Computed values

- elemental silicon (P-1, triclinic), B substitutional (site 2 of 4), on 1 of 32 sublattice sites: PBE unit cell dimension a 3.839 angstrom, lattice parameter b 6.291 angstrom, c 7.143 angstrom, avg. dopant–NN distance (4 neighbors) 2.100 angstrom, lattice volume change on a per-atom basis -3.205 %
- Sb4S4BrI3 (Pm, monoclinic), Cl-on-S substitution (site 3 of 4), on 1 of 8 sublattice sites: PBE+D3(BJ) unit cell dimension a 8.377 angstrom, lattice parameter b 4.045 angstrom, c 10.04 angstrom, avg. dopant–NN distance (3 neighbors) 2.855 angstrom, lattice volume change on a per-atom basis 0.561 %
- Ca2In2O5 (Ima2), Hg substituting for In (4-fold site), 1 in 8: PBE unit cell dimension a 15.40 angstrom, lattice parameter b 5.944 angstrom, c 5.793 angstrom, avg. dopant–NN distance (4 neighbors) 2.301 angstrom, lattice volume change on a per-atom basis 0.804 %
- SnSSe (P21/m, monoclinic): r2SCAN+D3(BJ) unit cell dimension a 6.118 angstrom, lattice parameter b 3.745 angstrom, c 6.473 angstrom, lattice angle β of the conventional cell 90.60 degrees
- antimony selenide iodide (Pnma, orthorhombic), Te-on-I substitution, 12.5% Te-doped: PBE+D3(BJ) unit cell dimension a 8.623 angstrom, lattice parameter b 4.107 angstrom, c 10.31 angstrom, avg. dopant–NN distance (2 neighbors) 3.019 angstrom, lattice volume change on a per-atom basis -0.923 %
- SnCSi (P3m1, trigonal), Al-on-Sn substitution (4-fold site), on 1 of 8 sublattice sites: PBEsol unit cell dimension a 3.586 angstrom, c 9.020 angstrom, avg. dopant–NN distance (4 neighbors) 2.078 angstrom, lattice volume change on a per-atom basis -2.544 %
- stishovite (silicon(IV) oxide) (P42/mnm, tetragonal), N-on-O substitution, 12.5% N-doped: PBE unit cell dimension a 4.267 angstrom, c 2.727 angstrom, avg. dopant–NN distance (3 neighbors) 1.830 angstrom, lattice volume change on a per-atom basis 1.593 %
- TaWS4 (P-6m2, hexagonal), Sb-on-S substitution (next to 3 W), on 1 of 16 sublattice sites: PBE+D3(BJ) unit cell dimension a 3.241 angstrom, c 12.07 angstrom, avg. dopant–NN distance (3 neighbors) 2.779 angstrom, lattice volume change on a per-atom basis 1.183 %
- In2Ga5P7 (R3m, rhombohedral), Zn-on-Ga substitution (site 4 of 5), 20% Zn-doped: PBE unit cell dimension a 3.956 angstrom, c 69.04 angstrom, avg. dopant–NN distance (4 neighbors) 2.399 angstrom, lattice volume change on a per-atom basis -0.589 %
- Sr3HfTi2O9 (P4/mmm, tetragonal), La-on-Sr substitution (site 2 of 2), on 1 of 6 sublattice sites: PBE unit cell dimension a 4.030 angstrom, c 11.97 angstrom, avg. dopant–NN distance (12 neighbors) 2.781 angstrom, lattice volume change on a per-atom basis 0.197 %
- Zr3S2Se4 (P-3m1, trigonal), P-on-S substitution, on 1 of 8 sublattice sites: r2SCAN+D3(BJ) unit cell dimension a 3.751 angstrom, c 18.02 angstrom, avg. dopant–NN distance (3 neighbors) 2.559 angstrom, lattice volume change on a per-atom basis -0.909 %
- Cd3Zn2S3Se2 (R3m, rhombohedral): PBEsol unit cell dimension a 4.064 angstrom, c 49.91 angstrom, mass density 5.040 g/cc, ⟨dNN⟩ 2.424 angstrom, shortest interatomic distance 2.312 angstrom
- TaMoSe4 (P-6m2, hexagonal), Bi-on-Se substitution (next to 3 Ta), on 1 of 16 sublattice sites: r2SCAN+D3(BJ) unit cell dimension a 3.343 angstrom, c 13.34 angstrom, avg. dopant–NN distance (3 neighbors) 3.001 angstrom, lattice volume change on a per-atom basis 0.915 %
- willemite-II trisilicon tetranitride (I-43d, cubic), O-on-N substitution, on 1 of 16 sublattice sites: PBE unit cell dimension a 6.529 angstrom, avg. dopant–NN distance (3 neighbors) 1.841 angstrom, lattice volume change on a per-atom basis 0.977 %
- In2AlGaO6 (Cm, monoclinic): PBEsol (remark: doubtful) unit cell dimension a 12.08 angstrom
- RuCoGeSi, (100)-oriented film, ≈14-Å-thick layer, indices in the ordered crystal's lattice basis: PBEsol unit cell dimension a 4.647 angstrom, lattice parameter b 4.678 angstrom, ⟨dNN⟩ 2.326 angstrom, out-of-plane distance between the outermost atoms 12.87 angstrom
- TaNbC2 (P-6m2, hexagonal): PBE unit cell dimension a 3.054 angstrom, c 5.759 angstrom
- GeSiO4 (Pmmm), B substituting for Ge (site 2 of 2), 1 in 6: PBEsol unit cell dimension a 2.747 angstrom, lattice parameter b 6.147 angstrom, c 6.111 angstrom, avg. dopant–NN distance (6 neighbors) 1.958 angstrom, lattice volume change on a per-atom basis -0.510 %
- YSc3AlN5 (Cm, monoclinic): PBEsol unit cell dimension a 10.52 angstrom, lattice parameter b 3.176 angstrom, c 7.781 angstrom, mass density 4.701 g/cc, ⟨dNN⟩ 2.166 angstrom, mean bond length at the Al site for 6-fold coordination 2.178 angstrom
- zinc-blende aluminum monophosphide, Sn-on-Al substitution, on 1 of 27 sublattice sites: PBE unit cell dimension a 5.518 angstrom, avg. dopant–NN distance (4 neighbors) 2.539 angstrom, lattice volume change on a per-atom basis 0.655 %
- Ga2AlSb3 (I-4m2), Si substituting for Ga, under -1% of biaxial strain in the (001) plane, 1 in 10: PBEsol unit cell dimension a 4.300 angstrom, c 18.65 angstrom, avg. dopant–NN distance (4 neighbors) 2.621 angstrom, lattice volume change on a per-atom basis 0.661 %
- Ga3AlO6 (Cm), Pb substituting for Ga (site 2 of 3), 1 in 9: PBE unit cell dimension a 12.40 angstrom, lattice parameter b 3.090 angstrom, c 5.998 angstrom, avg. dopant–NN distance (4 neighbors) 2.171 angstrom, lattice volume change on a per-atom basis 5.089 %
- monoclinic hafnium(IV) oxide (P21/c, monoclinic): PBEsol unit cell dimension a 5.077 angstrom, lattice parameter b 5.157 angstrom, c 5.245 angstrom, mass density 10.33 g/cc, ⟨dNN⟩ 2.065 angstrom, lattice angle β of the conventional cell 99.65 degrees [measured: a = 5.117, b = 5.175, c = 5.291 Å (on the paper's own axes), density = 10.108 g/cm³ (monoclinic, baddeleyite type, 298 K, X-ray density)]
- TaMoS4 (P-6m2, hexagonal), Nb-on-Mo substitution, on 1 of 4 sublattice sites: PBE+D3(BJ) unit cell dimension a 3.251 angstrom, c 11.96 angstrom, avg. dopant–NN distance (6 neighbors) 2.450 angstrom, lattice volume change on a per-atom basis 1.161 %